Simulation summary

crystal, symmetry, system, method, result, experiment
Sb₂TeO₆, Aea2, -, PBEsol, hole mass (harmonic mean over directions) 1.094 m_e; median energy of the optical transitions 5.432 eV, -
tetragonal CsAuBr₃ perovskite, I4/mmm, (001) in-plane biaxial strain of -2.4%, r2SCAN, lattice constant a 7.608 Å; lattice constant c 11.57 Å; density 5.650 g/cm³; mean distance to the nearest neighbour 2.748 Å; shortest distance from Au to its first shell of neighbours 2.466 Å; longest distance from Au to its first shell of neighbours 2.484 Å, "unstrained CsAuBr3 (tetragonal distorted perovskite, I4/mmm): a = 7.787 Å (single crystal, 298 K, single-crystal X-ray diffraction)"